We ran PBE on Re3Mn3In2C2 (Pmmm) (remark: not the ground state) and found that its calculated E_g is 0.00 eV.
When VNbC2 (P-6m2) (-3% (0001) biaxial strain) is calculated with PBEsol, the calculated E_g is 0.00 eV.
We ran PBE on La8Ni5B12 (C2/m) and found that its cell length a is 27.16 Å, its lattice parameter b is 3.930 Å, its c lattice constant is 8.068 Å and its interaxial angle β in the conventional cell is 95.00 degrees.
We ran PET-MAD-S 1.6 (machine-learned potential) on V2TaMoP4 (P-6m2) (-1% (0001) biaxial strain) and found that its E_strained − E_unstrained is 2.734 meV/atom and its average in-plane normal stress (+ tensile, − compressive) is -3.218 GPa.
We ran LAK on B2 VRu (Pm-3m) and found that its E_form is -0.33 eV per atom.
We ran EAM (force field) on CoFe (Pm-3m) (+1% uniaxial deformation along [111]) and found that its cell volume per atom is 11.4 Å³/atom. Measurements on unstrained CoFe (Pm-3m) find a volume of 11.66 Å³/atom (diffraction).
We ran PBEsol on Sr2TiN2Br2 (I4/mmm) (-1.6% uniaxial deformation along [001]) and found that its cell length a is 4.113 Å, its c lattice constant is 15.96 Å, its mass per unit volume is 5.056 g/cm^3, its mean distance to the closest neighbouring atom is 2.426 Å, its shortest N–neighbor distance in the first coordination shell is 2.056 Å and its maximum distance from N to its first-shell neighbors is 2.056 Å.
When InGaAlSb3 (P3m1) (+1.2% uniaxial deformation along [11-20]) is calculated with PBE, the cell volume per atom is 32.8 Å³/atom.
We ran GFN1-xTB (tight binding) on W2S3Se (Cm) (-1.5% strain along [010], no Poisson relaxation) and found that its E_strained − E_unstrained is 2.536 meV/atom and its uniaxial normal stress (compression negative) is -3.229 GPa.
When LiAu2 (P-3m1) is calculated with PBE, the frequency of the lowest Γ-point optical mode (negative values denote imaginary frequencies) is 34.78 cm⁻¹.
When potassium metaantimonate (KSbO3) (Pnma) is calculated with r²SCAN, the calculated E_g is 0.28 eV.
We ran PBEsol on In2Sb2SeSTe4 (Imm2) and found that its N(E) within ~0.2 eV of E_F is 0.355 states/eV per atom.